triclinic Br4 Hg2 In1 Tl1 in P1
functional: r²SCAN+rVV10
indium 5s band centre (filled states only, valence band top at zero): -7.12 eV
number of electrons in occupied 5p states per In atom: 1.5
number of electrons in occupied 4p states per Br atom: 5.4
bromine 4p band centre (filled states only, valence band top at zero): -2.65 eV

K3Mn2Br8 in R-3m
functional: r²SCAN+U+rVV10
ΔEf: -1.41 eV atom⁻¹

tetragonal Ga4 Mg5 Sn1 in P4/mmm
functional: DFT-r2SCAN
main component Vzz of the EFG tensor at Sn: -7.46 ×10²¹ V/m²
electric field gradient asymmetry η at the tin nucleus: 0.00

C7H6Br2N4Zn in P21/c
functional: r²SCAN+rVV10
E above hull: 234 meV per atom
cohesive energy of the solid: 4.72 eV atom⁻¹
crystal density: 2.44 g/cm³

CsRbGa2As2O7 in Imm2
functional: DFT-r2SCAN
energy separation between the two highest valence bands: 0.33 eV

orthorhombic Ag3 Si1 Te4 in Pmn21
functional: r²SCAN+rVV10
calculated SOC-corrected band gap: 0.00 eV

trigonal Cs2 Ge3 In6 Te14 in P-3m1
functional: r²SCAN+rVV10
m*_DOS (electrons): 0.54 m0
conduction band effective density of states Nc at room temperature: 1e+19 cm^-3
energy offset of the second conduction band from the first: 0.11 eV
hole eff. mass: 1.0 m0
density of states effective mass of holes: 1.5 m0
NV (300 K): 4.6e+19 cm^-3

rhombohedral Br6 In2 Sn1 Sr1 in R3
functional: r²SCAN+rVV10
calculated minimum direct band gap with spin-orbit coupling: 2.77 eV

alpha-GeS
functional: DFT-HSE06
calculated minimum direct energy gap: 1.70 eV
calculated SOC-corrected band gap: 1.69 eV
expt.: smallest direct gap 1.7 eV (single crystal, 20 K, photoreflectance), band gap 1.74 eV (orthorhombic, 4.2 K)

orthorhombic In1 Pd2 Sr1 in Pmmn
functional: DFT-r2SCAN
Pd–In nearest-neighbor distance: 2.70 Å
Sr–Pd nearest-neighbor distance: 3.13 Å

triclinic C17H17BrN2 in P-1
functional: r²SCAN+rVV10
number of electrons in occupied 2p states per C atom: 2.8
carbon 2p band centre (filled states only, valence band top at zero): -5.08 eV
number of electrons in occupied 1s states per H atom: 0.7
hydrogen 1s band centre (filled states only, valence band top at zero): -5.63 eV
number of electrons in occupied 2p states per N atom: 3.4
nitrogen 2p band centre (filled states only, valence band top at zero): -4.13 eV

LaScPd3 in P21/c
functional: DFT-r2SCAN
number of electrons in occupied 4d states per Pd atom: 9.3
normalized first moment of the occupied Pd 4d projected density of states about EF: -3.22 eV